We ran DFT-PBEsol on Sc₂HfN₃ (I4/mmm) and found that its bulk modulus is 239 GPa.
We ran B1WC on BeO2 (Pa-3) (-1% biaxial strain in the (001) plane) and found that its calculated band gap is 6.10 eV.
We ran DFT-PBEsol on BeGaAlSe₄ (I4̄) and found that its lowest optical phonon at the zone centre (negative if imaginary) is 90.89 cm⁻¹, its mean electronic relative permittivity is 7.127, its long-wavelength refractive index (mean over directions) is 2.670 and its birefringence (extraordinary less ordinary index) is 0.008.
We ran DFT (r2SCAN) on Ag2In2S3Se (C2) (remark: without LO-TO splitting) and found that its top optical phonon is 318 cm⁻¹.
When InAlGa₂Sb₃As (Pm) is calculated with DFT (r2SCAN), the density is 5.162 g/cm³, the mean distance to the nearest neighbour is 2.620 Å, the lattice constant a is 7.525 Å, the lattice constant b is 4.345 Å, the lattice constant c is 7.525 Å and the β of the conventional cell is 109.4 °.
We ran HSE03 on Mg3PBr3 (Pm) and found that its calculated band gap is 2.65 eV.
When VIr (Cmcm) is calculated with LDA+SOC, the density of states within about 0.2 eV of the Fermi level is 0.661 states/eV per atom.
When Y₂ScInN₄ (Pmmm) is calculated with DFT-PBEsol (remark: without LO-TO splitting), the top optical phonon is 591 cm⁻¹.
When orthorhombic ZnGeN2 (Pna21) is calculated with DFT (r2SCAN) (remark: without LO-TO splitting), the top optical phonon is 785 cm⁻¹. Experiment gives it a highest zone-centre phonon of 785.9 cm⁻¹ (single crystal, polarized micro-Raman).
When Cd₂HgS₃ (P4̄m2) is calculated with PET-OMat-S (machine-learned potential), the volume is 26.4 Å³ per atom.
When cubic cadmium fluoride (-0.75% uniaxial strain parallel to [111]) is calculated with evGW@r2SCAN, the calculated smallest direct gap is 7.677 eV. Experimentally, unstrained CdF2 (Fm-3m) has a smallest direct gap of 8.4 eV.
We ran MACE-MPA-0 (machine-learned potential) on Ti₂As (P4/nmm) and found that its lowest optical phonon at the zone centre (negative if imaginary) is 121.7 cm⁻¹.
We ran SG4 on Zr₂P₂O (C2/m) and found that its calculated band gap is 0.00 eV.
We ran r2SCAN+D3(BJ)-ATM on Ba₂SrCl₆ (P6̄2m) and found that its static permittivity is 9.2.
When SnBr₂I₂ (C2/c) is calculated with revPBE0, the calculated smallest direct gap is 3.888 eV.
When Ir₃Ga (I4/mcm) is calculated with DFT (r2SCAN) (remark: without LO-TO splitting), the top optical phonon is 276 cm⁻¹.